Within r2SCAN, PbRuO3 (Pm-3m, no. 221) is found to have a total magnetic moment per atom of 0.45 Bohr magnetons per atom.
Within LDA, Sn2BiNbO6 (Pmm2, no. 25) (remark: doubtful: it includes the strain energy of another functional's geometry) is found to have a ΔEf of -1.88 eV atom⁻¹.
Within PBEsol, ScInN2 (P4/mmm, no. 123) (-1% uniaxial strain along [001]) is found to have a calculated energy gap of 0.51 eV.
TiTaSi4 (F222, no. 22) (+2% biaxial strain in the (010) plane, other dimensions held) was studied in PBEsol, where its mean density of states in a window of roughly ±0.2 eV centred on EF equals 0.278 states/eV per atom, its strain energy per atom equals 16.68 meV/atom and its average in-plane normal stress (+ tensile, − compressive) equals 9.270 GPa.
Co2InNi (Cmmm) was studied in PBEsol, where its ρ equals 9.564 g/cm^3, its cell parameter a equals 5.186 Å, its cell length c equals 2.727 Å and its average of the 12 shortest interatomic distances from the In site equals 2.617 Å.
Within LDA, Sr2HfRuO6 (P4/mbm, no. 127) (+2% biaxial strain in the (001) plane) is found to have an average volume per atom of 12.6 Å³ per atom.
In the lab, unstrained SnTe (Fm-3m) shows a volume of 31.45 Å³/atom (diffraction). beta-stannous telluride (-1.5% biaxial strain in the (001) plane) was studied in PBE, where its average volume per atom equals 31.8 Å³ per atom.
Within WC, Ti2NbMoN4 (P3m1, no. 156) is found to have a mean density of states in a window of roughly ±0.2 eV centred on EF of 0.644 states/eV per atom.